Simulation summary

YO [F-43m] by GGA-PBE -> density of states within about 0.2 eV of the Fermi level 0.760 states/eV per atom, mean Fermi velocity 3.926 10⁵ m/s
sodium vanadium oxide (NaVO2) [C2/m], -0.5% biaxial strain in the (001) plane by GGA-PBEsol -> magnetic moment 0.00 μB per atom
BiSbSe2Te [R3m] by PBE0@PBE -> calculated band gap 1.17 eV; vs observed: BiSbSe2Te (phase not stated): band gap 0.3 eV (single crystal, approximate, bulk gap of topological insulator)
intermetallic Nb2RuCu [P4/mmm] by PET-OMat-S (machine-learned potential) -> shear modulus (Hill average) 56.02 GPa, Young's modulus (Hill average) 153.0 GPa, elastic constant C11 255.1 GPa, elastic constant C12 146.7 GPa, elastic constant C13 173.9 GPa, elastic constant C33 208.5 GPa
Zr2Ta3C5 [C2/m], +0.75% biaxial strain in the (001) plane by MACE-MPA-0 (machine-learned potential) -> energy relative to the unstrained cell 2.897 meV/atom, mean in-plane stress, positive in tension 5.172 GPa
chalcostibite-type CuSbSe2, +3% biaxial strain in the (001) plane by GLLB-SC -> calculated smallest direct gap 1.229 eV
Ca2Ge [Fm-3m] by GGA-PBE (remark: without LO-TO splitting) -> highest zone-center phonon 185 cm⁻¹
ordered Na1.5Li0.5MnO3 [P-31m] by PBE+U -> magnetic moment 0.50 μB per atom
potassium sodium silver selenide (K2Na3Ag3Se4) [Cm], +1% biaxial strain in the (001) plane by GGA-PBE -> longest distance from Se to its first shell of neighbours 2.847 Å, strain normal to the (001) plane -0.750 %
AlSiGeTaO8 [I-4m2], +1% biaxial strain in the (001) plane by GLLB-SC -> hole mass (harmonic mean over directions) 1.555 m_e
Zr3GeO8 [I-42m] by GGA-PBE -> volume 11.2 Å³ per atom; vs observed: volume 10.91 Å³/atom (diffraction)
SrSbNO2 [I4/mcm] by MACE-MPA-0 (machine-learned potential) -> formation energy -1.44 eV per atom